Calculated properties

BaCu2AsF (#166) by DFT-r2SCAN -> formation energy from the elements -1.50 eV per atom
In2AsSb/InAs (cation first, ε = +0.25% in InAs) by DFT-PBEsol -> barrier strain magnitude 3.19 %
AcCo2P2 (#139) by DFT-r2SCAN -> calculated energy band gap 0.00 eV
NaBaH3 (#167) by DFT-r2SCAN -> mass per unit volume 3.43 g/cm^3, cohesive energy per atom 2.50 eV per atom
Li3CuTe2 (#72), H(i) center by the study of a defect (r2SCAN, against HSE06's band edges) -> energy of formation of the defect with the Fermi energy at the gap centre, in the growth limit that favours it 1.16 eV, H⁺ interstitial formation energy at the valence band edge 1.11 eV
GeS (germanium monosulfide) (#129) by r2SCAN+D4 -> formation energy from the elements -0.05 eV per atom [experimental value: GeS (orthorhombic, Pnma): formation enthalpy = -69 kJ/mol, or -0.358 eV/atom]
Pr2Co2Si2I (C2/c) by DFT-r2SCAN (remark: 4f moments left out; the magnetic order is undecided) -> largest atom-resolved magnetic moment 0.64 Bohr magnetons, saturation magnetic polarisation J_s 0.00 T, abs(P(E_F)) 0.0 %, magnetic energy difference ΔE = E_other − E_FM (lowest-energy other order) -4 meV per magnetic atom
marcasite-type ruthenium diphosphide, (0 0 1) facet by r2SCAN+rVV10 -> surface energy 2.17 J/m2
Ba3CaTb8Pd4O20 (Pnc2), pair: Ba Ca by PET-OMat, in a cluster expansion on structures that the potential relaxed and DFT didn't -> antisite fraction at 1000 K from an MLIP-based cluster expansion 72.5 %, E_ord (MLIP-CE) 1 meV per atom
MgCdTe2/In2AsSb (cation first, ε = +0% in In2AsSb) by DFT-PBEsol -> barrier strain magnitude 2.50 %
UAl3Si (#65) by DFT-r2SCAN -> V/N 18.0 A^3/atom
KAuF4 (I4/mcm) by DFT-r2SCAN -> V/N 17.0 A^3/atom [experimental value: volume = 17.01 Å³/atom (diffraction)]
LaErAl4 (P6/mmm) by DFT-r2SCAN -> formation energy from the elements -0.53 eV per atom
BaBiO2Br (#129) by r2SCAN+rVV10 -> V/N 21.3 A^3/atom
Ca(OH)I (Pnma) by an optimally tuned hybrid (PBE-based) -> tuned SR EXX fraction 47.1 %, spread of the WF selected for tuning 2.50 Å²
La(OH)2Br (#11) by DFT-r2SCAN -> mass per unit volume 4.91 g/cm^3, decomposition energy (negative if stable) -48 meV per atom, cohesive energy per atom 4.82 eV per atom